Calculated properties

compound  symmetry  case  theory  remark  computed band gap [eV]  observed
β-Ga2Se3  Cc, no. 9  +2% axial strain along [001] at fixed cross-section  DFT-PBEsol  -  1.0  unstrained Ga2Se3 (β, Cc): band gap 2.04 eV (77 K, indirect, electroabsorption)
RuNiAg5Al  Pmm2  -  DFT (LDA)  -  0.0  -
PbGe7  P-4m2, no. 115  -  GFN1-xTB (tight binding)  -  0.0  -
Ti3Sn  Pm-3m, no. 221  -  OFR2  -  0.0  -
NiTa2Se6  C2/m, no. 12  -  DFT-HSE06  -  0.0  -
AgAlSe2  Pna21, no. 33  -  TM  -  1.6  AgAlSe2 (I-42d): band gap 2.55 eV
ordered GeSe0.5Te0.5  -  2D form  DFT-HSE06  -  1.3  -
AuBi3O6  P2/m  -  DFT-HSE06  -  2.3  -
Sc4GeTe3  Pm-3m  -  sX-LDA  -  0.0  -
Sr2Zn2InGa5  C2, no. 5  -  BLYP  -  0.0  -
Ba2CrNbO6  Fm-3m, no. 225  +1.6% uniaxial strain parallel to [111]  DD-r²SCANH  not the ground state  3.5  -
Pb3GeS2SeTe  I4mm, no. 107  -  DFT-HSE06  -  0.5  -